First-principles data

La$_{9}$Ni$_{5}$O$_{19}$ [Fmm2] / Slack's formula on r2SCAN+U's elastic constants / phonon thermal conductivity at T = 300 K (Slack model): 3.1 W/m·K
Nb4Al3C6 [P63/mmc] / r2SCAN / formation energy of the most stable exchange antisite pair: 2.35 eV
MnSc2S4 [Fd-3m], (100) surface / r2SCAN / surface energy γ: 0.7 J/m2
B1 titanium carbide / r2SCAN+rVV10 / shear modulus μ: 196 GPa / E-modulus: 473 GPa; vs measured: shear modulus 182 GPa (cubic, 293 K, polycrystal average from single-crystal data), Young's modulus 450 GPa (refractory fibre)
Hf$_{8}$N$_{5}$ [P$\bar{4}$m2], interstitial helium atom / r2SCAN / He–host binding energy for a single guest atom: -3.26 eV / lattice volume expansion due to a single helium interstitial: 4.0 Å³ / change in total magnetic moment of the cell on adding one He atom: 0.00 μB
VSe$_{2}$I$_{2}$ [C2/m] / r2SCAN+D4 / largest atom-resolved magnetic moment: 1.32 μB / magnetization: 0.00 T / E(lowest non-FM order) − E(FM): -42 meV per magnetic atom
LiMgVO$_{4}$ [Cmcm] / HSE06 / calculated band gap: 5.1 eV; vs measured: band gap 3.43 eV (powder, UV-Vis diffuse reflectance)
MgBeSe$_{2}$ [I$\bar{4}$2d] / HSE06 / calculated band gap: 3.6 eV